Computed values

When Au8Pb3Ge [P-4m2] is calculated with PBEsol, the enthalpy of formation is 0.01 eV per atom.
Experimentally, TiSi (Pnma) has a formation enthalpy of -143 kJ/mol, or -0.741 eV/atom (mass spectrometry). We ran PBE on TiSi [P6_3/mmc] (remark: doubtful: it includes the strain energy of another functional's geometry) and found that its enthalpy of formation is -0.38 eV per atom.
When B2CTe [P3m1] is calculated with PBE+rVV10L (remark: doubtful: it includes the strain energy of another functional's geometry), the enthalpy of formation is 0.78 eV per atom.
When Cs2SnCl2I4 [I4/mmm] is calculated with PBEsol, the enthalpy of formation is -1.26 eV per atom.
When TiWO5 [Pmn2_1] is calculated with PBE, the enthalpy of formation is -2.45 eV per atom.
We ran PBE+D3(BJ) on an atomically thin sheet of Pt3S2Se4 [C2/m] (1 layer thick) and found that its enthalpy of formation is -0.25 eV per atom.
When PdSeS [P2_1/c] is calculated with LDA (remark: doubtful: it includes the strain energy of another functional's geometry), the enthalpy of formation is -0.33 eV per atom.
When FeNi3B2 [Fmm2] is calculated with PBE, the enthalpy of formation is -0.25 eV per atom.
We ran MACE-MPA-0 (machine-learned potential) on In2Ga2PSb3 [Amm2] and found that its enthalpy of formation is -0.14 eV per atom.
Measurements on Ni3Sn4 (C2/m) find a formation enthalpy of -168 kJ/mol (solution calorimetry in liquid tin). When Ni3Sn4 [C2/m] is calculated with PBE (remark: doubtful: it includes the strain energy of another functional's geometry), the enthalpy of formation is -0.10 eV per atom.
In experiments on PdSi (Pnma), the formation enthalpy is -0.28 eV/atom. We ran SCAN on PdSi [P4/nmm] (remark: doubtful: it includes the strain energy of another functional's geometry) and found that its enthalpy of formation is -0.52 eV per atom.
When an atomically thin sheet of LaYO2I2 [Imma] (1 layer thick) is calculated with SevenNet-0+D3(BJ) (machine-learned potential), the enthalpy of formation is -2.94 eV per atom.
We ran PET-OMAD-S (machine-learned potential) on Ti4PdPt3Si4 [P-43m] and found that its enthalpy of formation is -0.91 eV per atom.
Experimentally, BaS (Fm-3m) has a formation enthalpy of -110 kcal/mol, or -2.39 eV/atom (298 K). We ran PBE+D3(BJ) on rocksalt BaS [Fm-3m] (remark: doubtful: it includes the strain energy of another functional's geometry) and found that its enthalpy of formation is -2.25 eV per atom.
When Sr2HfSnO6 [I4/m] is calculated with SevenNet-l3i5 (machine-learned potential), the enthalpy of formation is -2.82 eV per atom.
We ran LDA on VPBr [P6_3mc] (remark: doubtful: it includes the strain energy of another functional's geometry) and found that its enthalpy of formation is -0.60 eV per atom.
We ran PET-OMat-S (machine-learned potential) on a sheet of Mo3ReS8 (remark: doubtful) and found that its enthalpy of formation is -0.80 eV per atom.
We ran PBEsol on CaSbAsO6 [P312] and found that its enthalpy of formation is -1.89 eV per atom.
In the lab, MnN2O6 (phase not stated) shows a formation enthalpy of -576.26 kJ/mol (298 K). When MnN2O6 [Pa-3] is calculated with PBEsol, the enthalpy of formation is -0.67 eV per atom.
When WIrO4 [P2_1/c] is calculated with PBEsol, the enthalpy of formation is -1.41 eV per atom.
We ran PET-OMat-S (machine-learned potential) on Ag2NiSn [Pmn2_1] and found that its enthalpy of formation is 0.04 eV per atom.
When NbOI2 [C2] is calculated with MACE-MPA-0 (machine-learned potential) (remark: doubtful: it includes the strain energy of another functional's geometry), the enthalpy of formation is -1.44 eV per atom.
We ran PBE on WNbV2O8 [Pmmm] and found that its enthalpy of formation is -2.28 eV per atom.
When CaAgAs [P-62m] is calculated with SevenNet-0 (machine-learned potential), the enthalpy of formation is -0.78 eV per atom.